1. Mn₂Rh₃Ge in P3̄m1, neutral antisite manganese on the rhodium sublattice (next to 2 Ge and 6 Mn), calculated in a cell of 36 atoms: r2SCAN density of states within about 0.4 eV of the Fermi energy 0.324 states/eV per atom, spin polarization around the Fermi energy 35.25 %, total spin magnetic moment of the cell 58.03 μ_B, highest spin magnetic moment among all atomic sites 3.872 μ_B
2. 2H-NbSe₂, substitutional zirconium impurity at the niobium site, 1/8 substitution: optB88-vdW (remark: doubtful: the cells may differ in a second way, such as a distortion that only some of them made, so their differences needn't come from the stated change) density of states within about 0.4 eV of the Fermi energy 0.666 states/eV per atom
3. 5H-CaAlSi in P6̄m2, substitutional zirconium impurity at the calcium site (site 3 of 3), 1/15 substitution: LDA density of states within about 0.4 eV of the Fermi energy 0.341 states/eV per atom
4. G-phase Ti₆Ni₇Al₁₆, neutral antisite nickel on the aluminum sublattice (12-fold site), calculated in a cell of 29 atoms: r2SCAN+rVV10 density of states within about 0.4 eV of the Fermi energy 0.432 states/eV per atom
5. RuRh₂Al₃ in P4/mmm, substitutional zinc impurity at the aluminum site (8-fold site), 1/12 substitution: HSE06 density of states within about 0.4 eV of the Fermi energy 0.215 states/eV per atom
6. L12 TiPt₃, substitutional zirconium impurity at the titanium site, with 25% zirconium: vdW-DF-cx density of states within about 0.4 eV of the Fermi energy 0.594 states/eV per atom
7. RuAl₆Si₂ in P31m: LDA density of states within about 0.4 eV of the Fermi energy 0.306 states/eV per atom
8. TaIrRh in P6₃/mmc, neutral antisite iridium on the tantalum sublattice, calculated in a cell of 36 atoms: r2SCAN density of states within about 0.4 eV of the Fermi energy 0.734 states/eV per atom
9. ZrMn₄In in F4̄3m, substitutional tungsten impurity at the zirconium site, 1/4 substitution: PBEsol density of states within about 0.4 eV of the Fermi energy 1.230 states/eV per atom, spin polarization around the Fermi energy 30.92 %, total spin magnetic moment of the cell 10.4 μ_B, highest spin magnetic moment among all atomic sites 0.870 μ_B
10. CaAg₆Ga₄ in P6̄m2: PBEsol density of states within about 0.4 eV of the Fermi energy 0.350 states/eV per atom, GH 16.83 GPa, VRH Young's modulus 47.45 GPa, second-order elastic constant C11 117.5 GPa, second-order elastic constant C12 95.95 GPa, second-order elastic constant C13 62.17 GPa
11. La4IrPdTe2 in P2/m, neutral C interstitial, 32-atom cell: vdW-DF2 density of states within about 0.4 eV of the Fermi energy 0.601 states/eV per atom
12. Sn₈Ge₃Si₅ in Pm: r2SCAN density of states within about 0.4 eV of the Fermi energy 0.090 states/eV per atom
13. rock-salt HfN in Fm3̄m: PBEsol density of states within about 0.4 eV of the Fermi energy 0.305 states/eV per atom, GH 166.3 GPa, VRH Young's modulus 417.9 GPa, second-order elastic constant C11 630.0 GPa, second-order elastic constant C12 113.5 GPa, second-order elastic constant C44 123.0 GPa; vs experimental value: shear modulus 202 GPa (cubic), Young's modulus 420 GPa (ceramic, 298 K, 5% porosity), C11 679 GPa (rock salt), C12 119 GPa (rock salt), C44 150 GPa (295 K, neutron scattering)
14. LaNiBi in P6₃/mmc, substitutional antimony impurity at the bismuth site, 1/12 substitution: HSEsol density of states within about 0.4 eV of the Fermi energy 0.335 states/eV per atom
15. Zr3NbC4 in Cmmm, Hf substituting for Zr (site 1 of 2), 1 in 12: PBEsol density of states within about 0.4 eV of the Fermi energy 0.255 states/eV per atom
16. Y2Sc4Ge3O2 in I4/mmm, neutral Ge vacancy (8-fold site), 33-atom cell: HSE06 density of states within about 0.4 eV of the Fermi energy 0.509 states/eV per atom
17. NbAu₂ in Cmcm, substitutional lithium impurity at the gold site, 1/24 substitution: PBEsol density of states within about 0.4 eV of the Fermi energy 0.655 states/eV per atom
18. Zr₇In in Fm3̄m: SOGGA11 density of states within about 0.4 eV of the Fermi energy 1.426 states/eV per atom
19. 1T-SiTe₂: r2SCAN (remark: doubtful) density of states within about 0.4 eV of the Fermi energy 0.349 states/eV per atom
20. AsS₂ in P3̄m1: vdW-DF3-opt1 density of states within about 0.4 eV of the Fermi energy 0.455 states/eV per atom
21. NbFe in Pm-3m: HSE06 density of states within about 0.4 eV of the Fermi energy 0.674 states/eV per atom, spin polarization around the Fermi energy 33.09 %, highest spin magnetic moment among all atomic sites 2.669 μ_B
22. HfTiBr₆ in P3̄1m, neutral hydrogen at an interstitial site, calculated in a cell of 24 atoms: vdW-DF2 density of states within about 0.4 eV of the Fermi energy 0.438 states/eV per atom, spin polarization around the Fermi energy 27.29 %, total spin magnetic moment of the cell 1.33 μ_B, highest spin magnetic moment among all atomic sites 0.796 μ_B
23. C15 NbCo₂: PBEsol density of states within about 0.4 eV of the Fermi energy 1.524 states/eV per atom
24. Fe₂CoPt₇Ni₄ in P4mm, substitutional copper impurity at the nickel site (site 3 of 4), with 12.5% copper: PBEsol density of states within about 0.4 eV of the Fermi energy 1.218 states/eV per atom, spin polarization around the Fermi energy -32.53 %, total spin magnetic moment of the cell 24.36 μ_B, highest spin magnetic moment among all atomic sites 2.914 μ_B